VMoNbC3 (Imm2, no. 44) was studied in HSE06, where its calculated bandgap energy equals 0.0 eV.
Within LDA, CaZnOTe (P63mc, no. 186) (with the lattice vectors of SrZnOTe) is found to have a calculated bandgap energy of 1.4 eV.
Within PBEsol, MgZnO2 (I41/amd) is found to have a calculated bandgap energy of 1.9 eV. As measured, Mg0.5Zn0.5O (alloy) has a band gap of 4.5 eV (film).
Within r2SCAN, Sr3CdC4N8 (R-3m, no. 166) is found to have a calculated bandgap energy of 3.3 eV.
Within PBE0, MgCdHg2Se4 (I-42m, no. 121) is found to have a calculated bandgap energy of 1.7 eV.
AlTaO4 (C2/c) was studied in HSE06 (remark: doubtful), where its calculated bandgap energy equals 5.3 eV.
Within optB88-vdW, InSBr (indium sulfide bromide) (Pmn21, no. 31) is found to have a calculated bandgap energy of 1.2 eV.
Mg2Sn2PAs3 (C2, no. 5) was studied in PBEsol0, where its calculated bandgap energy equals 1.9 eV.
Within PBEsol, ZrPt8 (I4/mmm, no. 139) (with the lattice vectors of WPt8) is found to have a calculated bandgap energy of 0.0 eV.
Ag2ZnGeS4 (I-42m) was studied in vdW-DF2 (remark: doubtful: the gap is so narrow that the bands may be crossed or inverted), where its calculated bandgap energy equals 0.1 eV. In the lab, it shows a band gap of 2.5 eV (tetragonal).
Within r2SCAN, Zn2Al2Se5 (P-3m1, no. 164) is found to have a calculated bandgap energy of 0.8 eV.
Ti3MoC3N (R3m, no. 160) was studied in r²SCAN+SOC, where its calculated bandgap energy equals 0.0 eV.
Within HSE06, SnPbSi2O8 (Cmmm, no. 65) is found to have a calculated bandgap energy of 2.8 eV.
Within HSE06, K3BAs2 (C2/c, no. 15) is found to have a calculated bandgap energy of 2.1 eV.
ScZr3 (P4/mmm, no. 123) was studied in HSE12, where its calculated bandgap energy equals 0.0 eV.
Within r2SCAN, ordered InP0.5As0.5 (P3m1, no. 156) (-1.2% biaxial strain parallel to (0001)) is found to have a calculated bandgap energy of 0.5 eV.
Within WC, TaNbPt10 (C2/m) is found to have a calculated bandgap energy of 0.0 eV.
Ca8SnGeP2 (I4/mmm, no. 139) (under 1 GPa pressure) was studied in LDA, where its calculated bandgap energy equals 0.0 eV.
Ca4BiTe2I (I4/mmm) was studied in TPSSh, where its calculated bandgap energy equals 1.6 eV.
Within M06-HF, Na2Al2PoTe3 (Fmm2, no. 42) is found to have a calculated bandgap energy of 6.6 eV.
Within HSE06, MgZn2O3 (P-4m2, no. 115) is found to have a calculated bandgap energy of 3.0 eV. In the lab, MgZn2O3 (alloy, P63mc) shows a band gap of 3.99 eV (film, optical transmission).
Within MGGAC, Ba3SrZn2Bi2Sb2 (Pm, no. 6) (remark: doubtful: the gap is so narrow that the bands may be crossed or inverted) is found to have a calculated bandgap energy of 0.1 eV.
Hg3SSe2 (Cmc21, no. 36) was studied in r2SCAN, where its calculated bandgap energy equals 0.0 eV.
Within PBEsol, AgBi3O6 (P2/m, no. 10) is found to have a calculated bandgap energy of 0.7 eV.
Ba3SnS4 (Pmm2, no. 25) was studied in HSE12s+SOC, where its calculated bandgap energy equals 1.2 eV.
Within HISS, A15 V3Pt (Pm-3n, no. 223) (+1.5% strain applied along the [110] axis) is found to have a calculated bandgap energy of 0.0 eV. Experiment gives unstrained V3Pt (Pm-3n) a band gap of 0 eV (a metal, no gap).
Ca2PdZn2 (Immm, no. 71) was studied in r2SCAN, where its calculated bandgap energy equals 0.0 eV.
Within HSE06, ordered Ge0.375Si0.625 (P-4m2, no. 115) (under biaxial strain of +3.6% in the (110) plane, other dimensions fixed) is found to have a calculated bandgap energy of 0.9 eV.
Within RS-DDH, ordered Mg0.25Zn0.75O (Cmmm, no. 65) (-3.6% strain along the [100] axis, no transverse cell relaxation) is found to have a calculated bandgap energy of 3.7 eV. Measurements on Mg0.25Zn0.75O (alloy, wurtzite, P63mc) find a band gap of 3.8 eV (film, 300 K, optical absorption).
V6CN5 (Amm2, no. 38) was studied in HSE06, where its calculated bandgap energy equals 0.0 eV.
CdPtSn2O6 (Cmmm, no. 65) (+1.5% strain applied along the [001] axis) was studied in TM, where its calculated bandgap energy equals 0.0 eV.
Within HISS, TaMoSi (P-62m, no. 189) is found to have a calculated bandgap energy of 0.0 eV.